How well do first-principles methods describe γ-GaSe (R3m)?

Lattice constant c. Experiment gives 23.91 Å (rhombohedral, 12 atoms per hexagonal cell, Se-rich, 52 to 53.5 at.% Se) and 24 Å (3-layer polytype). Calculations give 24.09 Å with r²SCAN+rVV10, 24.5 Å with HSE06+D3, 23.8 Å with PBE+D3(BJ), 24.08 Å with r²SCAN+D3(BJ) and 23.99 Å with rev-vdW-DF2.

Lattice constant a. Measurements give 3.755 Å (γ (3R)) and 3.74 Å (hexagonal, c = 23.86 polytype). Calculations give 3.76 Å with HSE06+D3, 3.756 Å with r²SCAN+rVV10, 3.792 Å with rev-vdW-DF2, 3.754 Å with r²SCAN+D3(BJ) and 3.779 Å with PBE+D3(BJ).

Band gap. Experiment gives 2.0 eV, 2.1 eV (Photoluminescence) and 2.01 eV (295 K, photoluminescence peak). Calculations give 1.40 eV with HSE06@PBE, 0.67 eV with PBEsol, 0.73 eV with LDA, 2.21 eV with GW (G0W0 from r²SCAN), 1.25 eV with MS2, 0.71 eV with vdW-DF-C09, 1.71 eV with TPSSh, 1.74 eV with GW (G0W0 from PBE), 1.20 eV with SCAN+rVV10, 0.78 eV with PBE, 1.68 eV with GW (G0W0 from PBEsol), 0.31 eV with rVV10, 2.52 eV with PBE0 and 1.89 eV with MVS.